crystal & symmetry & case & method & remark & result & lab value \\
\hline
Hf2PbBaO6 & P4/mmm & - & SCAN & doubtful: it includes the strain energy of another functional's geometry & energy of formation -3.28 eV/atom & - \\
half-Heusler BiPtGd & - & - & RPBE & - & net moment 2.34 μB/atom & saturation moment per atom = 2.167 μB (single crystal, in a saturating field, 1.4 K, high-field magnetisation) \\
MoSe2 & - & sheet, two layers, turned 180°, Se over a hollow & DFT-LDA & - & ionization energy 5.38 eV & - \\
CuNiCo & Imm2 & - & DFT (PBEsol) & - & energy of formation 0.09 eV/atom & - \\
Mo2Ta & Fmmm & - & DFT (PBE) & - & density of states within about 0.4 eV of the Fermi level 0.559 states/eV per atom & - \\
GeBiSbTe4 & - & atomically thin sheet & r2SCAN+rVV10 & doubtful & electron affinity 4.75 eV & - \\
BiSnSbTe4 & - & atomically thin sheet & PET-OMAD-S (machine-learned potential) & doubtful: it includes the strain energy of another functional's geometry & energy of formation -0.18 eV/atom & - \\
AuPt & Cmme & 4 + 4 superlattice & DFT (PBEsol) & - & density 20.17 g/cm³; mean distance to the nearest neighbour 2.739 Å; lattice constant a 2.767 Å; lattice constant b 4.809 Å; lattice constant c 19.40 Å; mean distance from Au to its 10 nearest neighbours 2.804 Å & - \\
SnBiPtPd & P-6m2 & 4 + 4 superlattice & PET-OMAD-S (machine-learned potential) & - & energy of formation -0.41 eV/atom & - \\
Al2AsP & P3m1 & 3 + 3 superlattice & DFT (PBEsol) & - & hole mass (harmonic mean over directions) 0.358 m_e & - \\
InScN2 & P3m1 & 1 + 1 superlattice & PET-OMAD-S (machine-learned potential) & - & elastic Debye temperature 406.1 K & - \\
TlCsCl3 & Fm-3m & - & DFT (PBE) & - & mean electron mass 0.33 m_e & - \\
MoTe2 & - & sheet, two layers, parallel, Te over Te & r2SCAN meta-GGA & - & calculated band gap 1.16 eV & - \\
RuCr2NbN2 & P4mm & - & DFT (PBE) & - & energy of formation -0.21 eV/atom & - \\
TaSe2 & - & atomically thin sheet & PBE+D3(BJ) & - & density of states within about 0.2 eV of the Fermi level 0.802 states/eV per atom & - \\
Ga6As4BiSb & P-4m2 & 1 + 1 superlattice & DFT (PBE) & - & calculated band gap 0.00 eV & - \\
Ti2Te2P & - & sheet, two layers, parallel, Te over P & rev-vdW-DF2 & - & work function 5.14 eV & - \\
hexagonal close-packed Os & - & - & r2SCAN meta-GGA & - & density of states within about 0.4 eV of the Fermi level 0.583 states/eV per atom; Drude plasma energy (mean over directions) 8.618 eV; Drude plasma energy (in the basal plane) 8.101 eV; Drude plasma energy (along c) 9.567 eV; resistivity times mean free path, ρλ (mean over directions) 5.565 10⁻¹⁶ Ω m²; resistivity times mean free path, ρλ (in the basal plane) 6.475 10⁻¹⁶ Ω m² & - \\
SnGeO4 & P-42_1m & - & SCAN & - & calculated band gap 1.66 eV & - \\
Sn2Ge2SeSTe2 & Pm & 2 + 2 superlattice & rev-vdW-DF2 & - & density 5.628 g/cm³; mean distance to the nearest neighbour 2.682 Å; lattice constant a 4.776 Å; lattice constant b 4.092 Å; lattice constant c 22.61 Å; β of the conventional cell 90.03 ° & - \\
Ag2GaAlS4 & I-4 & - & HSE06@PBE & - & calculated band gap 2.64 eV & - \\
NbTaV2O8 & P-4m2 & 1 + 1 superlattice & DFT (PBE) & - & density of states within about 0.4 eV of the Fermi level 0.452 states/eV per atom; spin polarisation near the Fermi level 89.28 %; largest spin moment on one atom 1.980 μB & - \\
InCuAu2 & Pmmm & - & WC & doubtful: it includes the strain energy of another functional's geometry & energy of formation -0.11 eV/atom & - \\
Ti2SrBaO6 & Fm-3m & 1 + 1 superlattice & GW (G0W0 from PBE) & - & calculated band gap 3.16 eV & Ti2SrBaO6 (alloy, Pm-3m): band gap = 3.46 eV (film, optical absorption edge) \\